Q: What does HSE06@PBE give for a N dopant on an O site (NO) in stishovite (SiO2) in P42/mnm, #136 (1 of 16 replaced)?
A: The computed largest spacing between adjacent energy levels near the Fermi level is 4.417 eV, the computed E_LUMO − E_HOMO is 2.747 eV, the total spin magnetic moment of the cell is 1 μ_B and the highest spin magnetic moment among all atomic sites is 0.285 μ_B.
Experimentally, undoped SiO2 (P42/mnm) has an optical gap of 8.75 eV (single crystal, 290 K, optical absorption threshold).

Task: estimate the HSE06 result for an In dopant on a Si site (InSi) in 3C-SiC in F-43m, #216 (1 of 27 replaced).
Answer: computed largest spacing between adjacent energy levels near the Fermi level 1.661 eV, computed E_LUMO − E_HOMO 0.000 eV and highest spin magnetic moment among all atomic sites 0.096 μ_B
Measurements on undoped SiC (3C, F-43m) find a band gap of 2.2 eV (298 K).

Q: What does r²SCAN give for Cl substituting for O in LaOH in P4/nmm (1 in 8) (remark: doubtful)?
A: The computed largest spacing between adjacent energy levels near the Fermi level is 2.746 eV.

Task: estimate the r²SCAN result for a neutral Y-on-Sc antisite (YSc) in trigonal InScYN3 in P3m1, #156 (24 atoms per supercell).
Answer: computed largest spacing between adjacent energy levels near the Fermi level 1.514 eV and computed E_LUMO − E_HOMO 1.514 eV